Computed values

Calculations on PbHgCl6 [#5] with r2SCAN+rVV10 yield a formation energy of -0.86 eV atom⁻¹. With r2SCAN, we obtain for a (0001)-oriented LaAlSi2 surface [#164] a r2SCAN E_act for surface dissociation of H2 (gas-phase initial state) of 0.81 eV, a transition-state energy ETS for dissociative adsorption of H2 (r²SCAN) of 0.81 eV and an E_ads(dissociated H2, adjacent fragments, r2SCAN) of 0.25 eV. Calculations on YScO2Te [Cmcm] with derived from a search for surface states (r2SCAN) yield a bulk bandgap retention at the surface with a semilocal functional of 98 %. With HSE06, we obtain for Sr2P2Se6 [#14] a theoretical smallest direct gap of 3.18 eV. As measured, PdBi2 (I4/mmm) has a volume of 24.46 Å³/atom (diffraction). Calculations on tetragonal PdBi2 (compare: structure) with PBE yield a DFT-PBE atomic volume of 25.49 Å^3/atom and a formation energy (DFT-PBE) of -0.211 eV atom⁻¹. Calculations on PtPb3 [#193] with r2SCAN yield a V/N of 27.2 Å^3/atom. With r2SCAN, we obtain for Nb4NiSn2Si [#140] (remark: the magnetic order is undecided) a magnetic moment per atom of 0.04 Bohr magnetons per atom. Calculations on Ba4Pd9Ag4H2 [#166] with r2SCAN yield a ρ of 8.49 g cm⁻³, an energy above the lowest-energy combination of other phases of 9 meV/atom, a cohesion energy of 3.67 eV atom⁻¹ and a DOS at EF of 0.29 per eV per atom.